At the rVV10 level, InAl2Se3 (space group #12) shows a theoretical Eg of 1.08 eV.

At the hybrid DFT (HSE06) level, GaAl2N3 (space group #139) (ε_biax = +1.6% in the (001) plane) shows a theoretical Eg of 3.89 eV. In experiments on GaAl2N3 (alloy, P63mc), the band gap is 4.87 eV (film, optical transmittance and reflectance).